DFT results

r²SCAN with spin–orbit coupling gives strontium platinum oxide (Sr2Pt3O8) (R-3m) a valence-band spin splitting Δ_v of 0.00 meV, a spin-splitting parameter α of the valence band of 0.00 eV Å, a spin-orbit-induced spin splitting in the conduction band of 0.00 meV and a conduction band spin splitting parameter α_c of 0.00 eV Å.
In the lab, Pt3In7 (Im-3m) shows a volume of 20.95 Å³/atom (293 K, diffraction). DFT (r2SCAN) predicts that Pt3In7 (Im-3m) has a volume per atom of 21.5 Å^3/atom.
DFT (r2SCAN) predicts that La2SiO5 (C2/c) has a 5d orbital population per La atom (occupied states) of 1.1, a band center ε_5d − E_VBM of occupied La states of -2.13 eV, a 4f orbital population per La atom (occupied states) of 0.2, a band center ε_4f − E_VBM of occupied La states of -1.21 eV, a 3p orbital population per Si atom (occupied states) of 0.9 and a band center ε_3p − E_VBM of occupied Si states of -3.55 eV.
DFT (r2SCAN) predicts that ErO8RbS2 (P-3) (remark: 4f levels left out) has an energy above the ground-state hull of 16 meV atom⁻¹ and a density of 3.78 g/cm3.